DFT results

PBE gives spinel Ti2CuS4 (biaxial ε_∥ = +2%, (001) plane) a volume of 18 Å³/atom. Measurements on unstrained Ti2CuS4 (Fd-3m) find a volume of 17.89 Å³/atom (293 K, diffraction). PBEsol predicts that trigonal In6PAs5 in P3m1, no. 156 has a volume of 28 Å³/atom. PBEsol predicts that orthorhombic GaIn4P5 in Imm2, no. 44 (under uniaxial strain of +3% in the [001] direction, other dimensions fixed) has a mean electron mass of 0.04 m_e. MS2 gives trigonal HgMg5Se2Te4 in P3m1, no. 156 a hole mass (harmonic mean over directions) of 0.275 m_e. r2SCAN predicts that 15R-SiC (biaxial ε_∥ = -0.5%, (0001) plane) (remark: without LO-TO splitting) has a top optical phonon of 950 cm-1. Experiment gives unstrained SiC (15R, R3m) a highest zone-centre phonon of 965 cm⁻¹ (Raman). MACE-MPA-0 (machine-learned potential) predicts that orthorhombic SnSi5 in Imm2, no. 44 has a bulk modulus of 80 GPa. PET-OMat-S (machine-learned potential) predicts that orthorhombic Al4PAs2Sb in Pmm2, no. 25 has a shear modulus (Hill average) of 37.93 GPa, a Young's modulus (Hill average) of 95.21 GPa, a Poisson's ratio (Hill average) of 0.255, a Vickers hardness (empirical estimate) of 5.727 GPa, a longitudinal speed of sound in a polycrystal of 5.737 km/s and a transverse speed of sound in a polycrystal of 3.289 km/s. WC predicts that monoclinic La2GeSiO7 in Cm, no. 8 (cell parameters taken from In2GeSiO7) has a theoretical band gap of 3.9 eV.